Computed values

With LDA, we obtain for selenium-site arsenic (As_Se) in Sr2Cu2ZnO2Se2 (I4/mmm) (doped with 25% arsenic) a calculated widest band gap in the vicinity of the Fermi level of 0.490 eV and a calculated occupied-unoccupied gap of 0.000 eV. When undoped Sr2Cu2ZnO2Se2 (I4/mmm) is measured, the band gap is 2.16 eV (powder, diffuse reflectance).